Computed values

PET-OMat-S (machine-learned potential) gives KPd2O3 (R-3m) (-1% biaxial strain in the (0001) plane) an atomic volume of 17 Å³/atom. Experiment gives unstrained KPd2O3 (R-3m) a volume of 16.66 Å³/atom (293 K, diffraction).

PBE0@PBE gives ZrI4 (P-43m) ((001)-plane biaxial strain: +2%, cell clamped out of plane) a theoretical min. direct gap of 4.690 eV.

PBEsol gives InSbPAs (Pmm2) (ε_biax = +0.75% in the (010) plane) a maximum first-shell P–neighbour separation r_max of 3.054 angstrom and a strain perpendicular to the (010) plane of -0.350 %.

HSE06@PBE gives Sr2PdO3 (Immm) a theoretical bandgap of 1.9 eV.

rev-vdW-DF2 predicts that WMoTe4 (Pmma) has a mass density of 8.531 g/cm³, a mean nearest-neighbour distance of 2.740 angstrom, a cell length a of 14.09 angstrom, a b of 3.550 angstrom, a c of 6.149 angstrom and a ⟨d_NN⟩ (Te site, 3-fold coordination) of 2.741 angstrom.

HSE06@PBE predicts that In3GaSe2S2 (P3m1) (ε_biax = -1.5% in the (0001) plane) has a theoretical min. direct gap of 1.550 eV.

PBEsol predicts that ScPb2NbO6 (Pmm2) (ε_biax = -3% in the (010) plane) has a maximum first-shell O–neighbour separation r_max of 2.170 angstrom and a strain perpendicular to the (010) plane of 2.142 %.

PBE+D3(BJ) predicts that HfPtSe4 (P2/m) ((100)-plane biaxial strain: +2%, cell clamped out of plane) has a strain energy of 7.170 meV per atom and a mean in-plane normal stress in the tension-positive convention of 2.526 GPa.

PBE predicts that Cu5Sn3 (P-6m2) has a density of states N(E) averaged over approximately E_F ± 0.2 eV of 0.303 states/eV per atom.

revPBE predicts that tetragonal PbTiO3 (P4mm) (+0.8% uniaxial strain along [001]) has a strain energy of -0.003 meV per atom and a σ_uniaxial (tensile > 0) of 0.271 GPa.

PBE+D3(BJ) predicts that WHfS2Te2 (P-6m2) has a mass density of 8.361 g/cm³, a mean nearest-neighbour distance of 2.640 angstrom, a cell length a of 3.499 angstrom, a c of 12.77 angstrom and a ⟨d_NN⟩ (Hf site, 6-fold coordination) of 2.554 angstrom.

rigid-ion Morse (force field) gives tausonite (SrTiO3) (at 8 GPa) an atomic volume of 12 Å³/atom. In experiments on SrTiO3 (Pm-3m) at ambient pressure, the volume is 11.91 Å³/atom (diffraction).